Computed values

* wurtzite CdTe (space group P6₃mc), +2% biaxial strain in the (11-20) plane: r2SCAN meta-GGA (remark: without LO-TO splitting) top optical phonon 134 cm⁻¹ [measured: unstrained CdTe (F-43m): highest zone-centre phonon = 141 cm⁻¹ (Raman scattering)]